First-principles data

At the DFT (r2SCAN) level, Al4ZrNbO10 (space group Amm2, no. 38) shows a volume of 11.0 Å³ per atom.

According to TPSS, Cs2AgBiBr6 (space group Fm-3m) (+3% biaxial strain in the (111) plane, other dimensions held) has a computed smallest direct gap of 2.358 eV. Experiment gives Cs2AgBiBr6 (Fm-3m) a smallest direct gap of 2.5 eV (film, optical absorption).

According to hybrid DFT (HSE06), NaAgI6 (space group P-1, no. 2) (+0.75% biaxial strain in the (001) plane) has a computed band gap of 0.88 eV.

According to MACE-MPA-0 (machine-learned potential), HfV2C2 (space group R-3m, no. 166) has an elastic constant C44 of 74.40 GPa, a Poisson's ratio (Hill average) of 0.295, a longitudinal speed of sound in a polycrystal of 6.308 km/s, a transverse speed of sound in a polycrystal of 3.402 km/s and an elastic Debye temperature of 499.6 K.

At the DFT (r2SCAN) level, Ga3B3As4Sb2 (space group P3m1, no. 156) (-3.6% biaxial strain in the (0001) plane) shows an energy relative to the unstrained cell of 29.37 meV/atom and a mean in-plane stress, positive in tension of -6.252 GPa.

At the DFT-LDA level, potarite (PdHg) (+1.5% shear strain between [100] and [001]) shows a density of states within about 0.2 eV of the Fermi level of 0.266 states/eV per atom, a mean Fermi velocity of 10.10 10⁵ m/s, an energy relative to the unstrained cell of 0.980 meV/atom and a shear stress of 1.233 GPa.

According to PET-OMat-S (machine-learned potential), MgSc4InC2 (space group P-6m2, no. 187) has a lowest optical phonon at the zone centre (negative if imaginary) of 44.94 cm⁻¹.

At the DFT (r2SCAN) level, CdGe3C2 (space group P3m1, no. 156) shows a density of 5.805 g/cm³, a mean distance to the nearest neighbour of 1.989 Å, a lattice constant a of 3.510 Å, a lattice constant c of 9.501 Å and a mean distance from the Cd site to its 3 nearest neighbours of 2.277 Å.

According to hybrid DFT (HSE06), Sc5Pb4 (space group C2/m, no. 12) has a volume of 24.2 Å³ per atom.

At the DFT (r2SCAN) level, YSc2Al2N5 (space group C2/m) (-1% biaxial strain in the (001) plane) shows a volume of 10.7 Å³ per atom.

According to TM, Hf3ZrO8 (space group Amm2, no. 38) (+2% biaxial strain in the (001) plane) has an energy relative to the unstrained cell of 15.21 meV/atom and a mean in-plane stress, positive in tension of 11.10 GPa.

According to MACE-MPA-0 (machine-learned potential), SrCaO2 (space group P-3m1, no. 164) has a volume of 15.9 Å³ per atom.

According to rev-vdW-DF2, Nb2VSnSe8 (space group P3m1, no. 156) has a density of states within about 0.4 eV of the Fermi level of 0.551 states/eV per atom, a spin polarisation near the Fermi level of 25.76 % and a largest spin moment on one atom of 1.215 μB.

According to hybrid DFT (HSE06), Hf3VNi4 (space group P4/mmm, no. 123) has a computed band gap of 0.00 eV.

At the PET-OMat-S (machine-learned potential) level, LaSm3N4 (space group Pm-3m, no. 221) (-3.6% uniaxial strain along [110]) shows an energy relative to the unstrained cell of 15.89 meV/atom and a uniaxial stress, positive in tension of -8.538 GPa.

At the DFT (PBEsol) level, Ir2Ni2Ge3Si (space group Pm, no. 6) (+3% biaxial strain in the (010) plane, other dimensions held) shows a computed band gap of 0.00 eV.